First-principles data

GW (G₀W₀@PBE) run on MgSe in F-43m, in the unit cell of MgS finished: calculated band-gap energy = 4.69 eV; vs expt.: unstrained MgSe (zinc blende, F-43m): band gap 4.05 eV (300 K)
MACE-MPA-0+D3(BJ) (machine-learned potential) run on ZnSiO3 in C2/m (remark: without LO-TO splitting) finished: ω_max(Γ) = 839 1/cm
RPBE run on MnTe in Fm-3m, +1% biaxial strain in the (111) plane (remark: not the ground state) finished: net magnetic moment μ = 2.40 Bohr magnetons per atom
HSE06 hybrid DFT run on AlTaO4 in P-4m2 finished: calculated smallest valence-to-conduction band gap at the same k-point = 4.492 eV
DFT (PBEsol) run on Cd3PAs in Cmme finished: density of electronic states g(E) within roughly 0.2 eV on either side of the Fermi level = 0.178 states/eV per atom
MACE-MPA-0 (machine-learned potential) run on ZrNbO4 in P4/mmm, shear strain of +2.25% between the [110] and [001] directions finished: strain energy per atom = 0.685 meV per atom, τ_shear = 0.876 GPa
RPBE run on K2TaNbO6 in P4/mmm (remark: doubtful: it includes the strain energy of another functional's geometry) finished: enthalpy of formation = -2.40 eV per atom
PET-OMAD-S (machine-learned potential) run on Y2Ga2AlN5 in I-4m2 (remark: without LO-TO splitting) finished: ω_max(Γ) = 672 1/cm
PET-OMAD-S (machine-learned potential) run on ordered Al0.5In0.5P in P3m1 finished: atomic volume = 21.2 Å3/atom
DFT (PBEsol) run on Ti2CrN3 in P-3m1, in the unit cell of Ti2MoN3 finished: average nearest-neighbor distance = 2.104 Å, average Cr-site bond length (6 nearest neighbors) = 2.083 Å
DFT (PBEsol) run on HfVO4 in P21/c, -0.8% uniaxial strain along [010] (remark: doubtful: the average over energy may be far from the value at the Fermi level itself, and can even change the other way) finished: spin polarization around the Fermi energy = 95.64 %
rev-vdW-DF2 run on moissanite-6H (SiC) finished: atomic volume = 10.4 Å3/atom; vs expt.: volume 10.36 Å³/atom (6-layer polytype, diffraction)
DFT (PBEsol) run on TlBi in Pm-3m, at 1 GPa finished: atomic volume = 28.7 Å3/atom
DFT (PBEsol) run on Fe3Co3Pb2C2 in Pmmm finished: net magnetic moment μ = 0.58 Bohr magnetons per atom
DFT (PBE) run on Sc3CoC4 in Immm, (001) biaxial strain, ε = +2% finished: atomic volume = 11.4 Å3/atom; vs expt.: unstrained Sc3CoC4 (Immm): volume 11.11 Å³/atom (293 K, diffraction)
DFT (PBE) run on rock-salt ScN in Fm-3m, (001) biaxial strain, ε = +3% finished: atomic volume = 12.0 Å3/atom; vs expt.: unstrained ScN (Fm-3m): volume 10.94 Å³/atom (diffraction)
DFT (PBE) run on Sc2InN3 in Immm, ε_[100] = -1.2%, uniaxial finished: lattice parameter along the a axis = 3.211 Å, unit cell dimension b = 4.602 Å, unit-cell edge length c = 9.684 Å, density = 5.727 g/cm³, average nearest-neighbor distance = 2.237 Å, minimum distance from In to its nearest neighbors = 2.301 Å
r2SCAN meta-GGA run on cubic perovskite KZnF3, ε_[001] = -1.5%, uniaxial finished: strain energy per atom = 1.321 meV per atom, stress along the uniaxial loading direction (positive for tension) = -2.003 GPa
SevenNet-0 (machine-learned potential) run on MgZnSe2 in P3m1 (remark: without LO-TO splitting) finished: ω_max(Γ) = 292 1/cm
DFT (PBEsol) run on InGa4As2Sb3 in I-4m2 (remark: without LO-TO splitting) finished: ω_max(Γ) = 243 1/cm
WC run on WC-type NbN (remark: doubtful: it includes the strain energy of another functional's geometry) finished: E − E_rocksalt = -191.6 meV per atom
rigid-ion Morse (force field) run on alpha-cristobalite SiO2 in P43212 finished: atomic volume = 13.3 Å3/atom; vs expt.: volume 14.27 Å³/atom (296 K, diffraction)
DFT (PBE) run on InB2N3 in P63/mmc finished: calculated band-gap energy = 0.00 eV
DFT-LDA run on Fe2Co3Ag3 in P4mm finished: atomic volume = 12.6 Å3/atom